Simulation summary

With rev-vdW-DF2, we obtain for GeSiCSn [R3m] a cell parameter a of 3.107 Å, a unit cell dimension c of 25.23 Å, a density ρ of 5.465 g/cm3 and a mean nearest-neighbour distance of 2.151 Å.
Calculations on an atomically thin sheet of InGaS₂ with PBEsol yield a cell parameter a of 3.694 Å, a mean nearest-neighbour distance of 2.427 Å and an out-of-plane distance between the outermost atoms of 4.918 Å.
With PBE, we obtain for Ca₅Ni₂Sb [I4/mcm, tetragonal] a cell parameter a of 7.652 Å and a unit cell dimension c of 14.82 Å.
Calculations on LaLuAl₂O₆ [I-42m, tetragonal] with PBEsol yield a cell parameter a of 5.242 Å, a unit cell dimension c of 7.516 Å, a density ρ of 7.459 g/cm3, a mean nearest-neighbour distance of 1.987 Å, a minimum distance from O to its nearest neighbors of 1.879 Å and a longest O–X distance (X = first-shell neighbor) of 1.901 Å.
With r²SCAN, we obtain for Sc₅InAlN₇ [Cm, monoclinic] (-0.8% biaxial strain in the (001) plane) a cell parameter a of 13.69 Å, a b-axis length of 3.146 Å, a unit cell dimension c of 7.784 Å, a density ρ of 4.971 g/cm3, a mean nearest-neighbour distance of 2.180 Å and a minimum distance from Al to its nearest neighbors of 2.147 Å.
With PBE, we obtain for InGaAl2O6 [R3] (-1.6% uniaxial strain along [0001]) a cell parameter a of 5.071 Å, a unit cell dimension c of 13.52 Å, a density ρ of 5.537 g/cm3, a mean nearest-neighbour distance of 1.926 Å, a minimum distance from Ga to its nearest neighbors of 1.949 Å and a longest Ga–X distance (X = first-shell neighbor) of 2.153 Å.
With PBE, we obtain for MgCuZn4O6 [P3m1] (+3% biaxial strain in the (0001) plane) a cell parameter a of 3.377 Å, a unit cell dimension c of 15.27 Å, a density ρ of 4.901 g/cm3, a mean nearest-neighbour distance of 2.015 Å, a minimum distance from O to its nearest neighbors of 1.999 Å and a longest O–X distance (X = first-shell neighbor) of 2.053 Å.
Calculations on Ag3Sn [P-6m2] (at 10 GPa) with LDA yield a cell parameter a of 2.922 Å, a unit cell dimension c of 9.044 Å, a density ρ of 10.99 g/cm3, a mean nearest-neighbour distance of 2.785 Å, a minimum distance from Sn to its nearest neighbors of 2.894 Å and a longest Sn–X distance (X = first-shell neighbor) of 2.922 Å. Experiment gives Ag3Sn (Cu3Ti type (oP8), Pmmn) at ambient pressure a density of 9.93 g/cm³.
With r²SCAN, we obtain for Y₃Au₃Sb₄ [I-43d, cubic] a cell parameter a of 9.906 Å, a density ρ of 9.189 g/cm3, a mean nearest-neighbour distance of 2.858 Å, a minimum distance from Sb to its nearest neighbors of 2.783 Å and a longest Sb–X distance (X = first-shell neighbor) of 2.783 Å. Measurements on it find a = 9.821 Å (Au3Y3Sb4 type) and a density of 9.35 g/cm³ (directly measured density).
Calculations on HfWO5 [Pm] (-3% biaxial strain in the (010) plane) with PBEsol yield a cell parameter a of 3.763 Å, a b-axis length of 3.803 Å, a unit cell dimension c of 6.348 Å, a density ρ of 8.179 g/cm3, a mean nearest-neighbour distance of 1.889 Å and a minimum distance from W to its nearest neighbors of 1.774 Å.
Calculations on NdLa [R-3m, rhombohedral] (-1.5% biaxial strain in the (0001) plane) with PBE yield a cell parameter a of 3.627 Å, a unit cell dimension c of 18.25 Å, a density ρ of 6.785 g/cm3, a mean nearest-neighbour distance of 3.627 Å, a minimum distance from La to its nearest neighbors of 3.627 Å and a longest La–X distance (X = first-shell neighbor) of 3.693 Å.
Calculations on Hf₂TiMoC₄ [C2/m, monoclinic] (-1.5% uniaxial strain along [010]) with r²SCAN yield a cell parameter a of 10.56 Å, a b-axis length of 3.122 Å, a unit cell dimension c of 5.506 Å, a density ρ of 10.20 g/cm3, a mean nearest-neighbour distance of 2.209 Å and a minimum distance from Ti to its nearest neighbors of 2.190 Å.
Calculations on Nb₄AlC₃ MAX phase with PBEsol yield a cell parameter a of 3.120 Å, a unit cell dimension c of 24.12 Å, a density ρ of 7.098 g/cm3, a mean nearest-neighbour distance of 2.267 Å, a minimum distance from C to its nearest neighbors of 2.149 Å and a longest C–X distance (X = first-shell neighbor) of 2.238 Å. Experimentally, it has a = 3.13, c = 24.12 Å and a density of 6.98 g/cm³.
Calculations on FeCoMn₂ [F-43m, cubic] (-1% biaxial strain in the (111) plane) with PBE yield a cell parameter a of 5.647 Å, a density ρ of 8.288 g/cm3, a mean nearest-neighbour distance of 2.435 Å, a minimum distance from Mn to its nearest neighbors of 2.434 Å, a longest Mn–X distance (X = first-shell neighbor) of 2.478 Å and a relative change in the (111) interplanar spacing of 0.612 %.
Calculations on Li₇VAs₄ [C2/c, monoclinic] with r²SCAN yield a cell parameter a of 13.29 Å, a b-axis length of 6.025 Å, a unit cell dimension c of 11.93 Å, a density ρ of 3.108 g/cm3, a mean nearest-neighbour distance of 2.483 Å and a β (conventional cell) of 116.7 °.
With PBE, we obtain for Sc4InN5 [C2/m] (+0.8% biaxial strain in the (001) plane) a cell parameter a of 10.75 Å, a b-axis length of 3.256 Å, a unit cell dimension c of 7.880 Å, a density ρ of 5.059 g/cm3, a mean nearest-neighbour distance of 2.235 Å and a minimum distance from N to its nearest neighbors of 2.208 Å.
With PBE, we obtain for Zr₂CrB₂ [P4/mbm, tetragonal] (no spin) a cell parameter a of 6.201 Å, a unit cell dimension c of 3.403 Å, a density ρ of 6.498 g/cm3 and a mean nearest-neighbour distance of 2.240 Å.
With PBEsol, we obtain for CaRuO₃ (calcium ruthenium trioxide) [Pnma, orthorhombic] a cell parameter a of 5.535 Å, a b-axis length of 7.591 Å, a unit cell dimension c of 5.277 Å, a density ρ of 5.665 g/cm3, a mean nearest-neighbour distance of 2.037 Å and a minimum distance from Ca to its nearest neighbors of 2.269 Å. As measured, it has a = 5.528, b = 7.663, c = 5.359 Å (powder, X-ray diffraction, on the paper's own axes).
With PBEsol, we obtain for ScMo₂Cr [P2/m, monoclinic] a cell parameter a of 2.748 Å, a b-axis length of 4.308 Å, a unit cell dimension c of 5.214 Å, a density ρ of 7.887 g/cm3, a mean nearest-neighbour distance of 2.645 Å and a β (conventional cell) of 99.92 °.
With PBE, we obtain for ZrGeTe [P4/nmm] a cell parameter a of 3.804 Å, a unit cell dimension c of 9.477 Å, a density ρ of 7.059 g/cm3 and a mean nearest-neighbour distance of 2.846 Å. Experimentally, ZrGeTe (P4/nmm) has a = 3.866, c = 8.599 Å (tetragonal ZrSiS-type, single crystal, X-ray diffraction) and a density of 7.51 g/cm³ (tetragonal, directly measured, not X-ray).
With PBEsol, we obtain for AgHgIn₆ [P-6m2, hexagonal] (-1% biaxial strain in the (0001) plane) a cell parameter a of 6.464 Å, a unit cell dimension c of 5.231 Å, a density ρ of 8.750 g/cm3, a mean nearest-neighbour distance of 3.185 Å, a minimum distance from Hg to its nearest neighbors of 3.208 Å and a longest Hg–X distance (X = first-shell neighbor) of 3.232 Å.
With r²SCAN, we obtain for Zr₃Ge₃N₈ [C2, monoclinic] (+0.5% biaxial strain in the (100) plane) a cell parameter a of 9.631 Å, a b-axis length of 7.595 Å, a unit cell dimension c of 6.826 Å, a density ρ of 5.587 g/cm3, a mean nearest-neighbour distance of 1.892 Å and a minimum distance from Zr to its nearest neighbors of 2.019 Å.
Calculations on NbTi₃C₂Si₂ [Pmm2, orthorhombic] (+1% biaxial strain in the (010) plane) with PBEsol yield a cell parameter a of 2.985 Å, a b-axis length of 5.620 Å, a unit cell dimension c of 6.533 Å, a density ρ of 4.797 g/cm3, a mean nearest-neighbour distance of 2.272 Å and a relative change in the (010) interplanar spacing of -0.438 %.
Calculations on MnHg2Ga2 [Fmmm] with PBEsol (remark: not the ground state) yield a cell parameter a of 5.901 Å, a b-axis length of 7.552 Å, a unit cell dimension c of 8.870 Å, a density ρ of 10.01 g/cm3, a mean nearest-neighbour distance of 2.503 Å and a minimum distance from Hg to its nearest neighbors of 2.663 Å.
With PBE, we obtain for La₂YLuO₆ [P3m1, trigonal] (+1% uniaxial strain along [11-20]) a cell parameter a of 3.780 Å, a unit cell dimension c of 11.93 Å, a density ρ of 7.107 g/cm3, a mean nearest-neighbour distance of 2.326 Å, a minimum distance from La to its nearest neighbors of 2.303 Å and a longest La–X distance (X = first-shell neighbor) of 2.752 Å.
With r2SCAN+D3(BJ), we obtain for AlB₅N₆ [P-62m, hexagonal] (+1.5% uniaxial strain along [1-100]) a cell parameter a of 4.559 Å, a unit cell dimension c of 6.438 Å, a density ρ of 2.390 g/cm3, a mean nearest-neighbour distance of 1.483 Å, a minimum distance from B to its nearest neighbors of 1.412 Å and a longest B–X distance (X = first-shell neighbor) of 1.519 Å.
With LDA, we obtain for NbW₂CN₂ [P-6m2, hexagonal] (-1.2% uniaxial strain along [0001]) a cell parameter a of 2.896 Å, a unit cell dimension c of 8.369 Å, a density ρ of 13.68 g/cm3, a mean nearest-neighbour distance of 2.170 Å, a minimum distance from Nb to its nearest neighbors of 2.201 Å and a longest Nb–X distance (X = first-shell neighbor) of 2.201 Å.
With rev-vdW-DF2, we obtain for NbWTe₄ [P-6m2, hexagonal] (-2% uniaxial strain along [1-100]) a cell parameter a of 3.552 Å, a unit cell dimension c of 13.98 Å, a density ρ of 8.452 g/cm3, a mean nearest-neighbour distance of 2.758 Å, a minimum distance from Te to its nearest neighbors of 2.733 Å and a longest Te–X distance (X = first-shell neighbor) of 2.795 Å.
With PBE+D3(BJ), we obtain for WReS3Te [P3m1] a cell parameter a of 3.286 Å, a unit cell dimension c of 12.21 Å, a density ρ of 8.636 g/cm3 and a mean nearest-neighbour distance of 2.453 Å.
Calculations on Sc₄Ga₃BN₈ [Pm, monoclinic] (at 3 GPa) with PBE yield a cell parameter a of 5.881 Å, a b-axis length of 3.347 Å, a unit cell dimension c of 9.876 Å, a density ρ of 4.372 g/cm3, a mean nearest-neighbour distance of 1.892 Å and a minimum distance from Ga to its nearest neighbors of 1.909 Å.
With r²SCAN, we obtain for berthierite (FeSb2S4) [Pnma] (at 4 GPa) a cell parameter a of 10.99 Å, a b-axis length of 3.611 Å, a unit cell dimension c of 13.34 Å, a density ρ of 5.366 g/cm3, a mean nearest-neighbour distance of 2.343 Å and a minimum distance from Fe to its nearest neighbors of 2.213 Å. In the lab, FeSb2S4 (Pnma) shows a = 11.423, b = 3.765, c = 14.174 Å (diffraction, on the paper's own axes). In the lab, FeSb2S4 (berthierite, Pnma) at ambient pressure shows a density of 4.64 g/cm³.
With r²SCAN, we obtain for barium monoferrite (BaFe₂S₄) [I4/m, tetragonal] a cell parameter a of 7.740 Å, a unit cell dimension c of 5.341 Å, a density ρ of 3.915 g/cm3, a mean nearest-neighbour distance of 2.373 Å, a minimum distance from Ba to its nearest neighbors of 3.309 Å and a longest Ba–X distance (X = first-shell neighbor) of 4.094 Å. In the lab, it shows a = 7.678, c = 5.292 Å (β).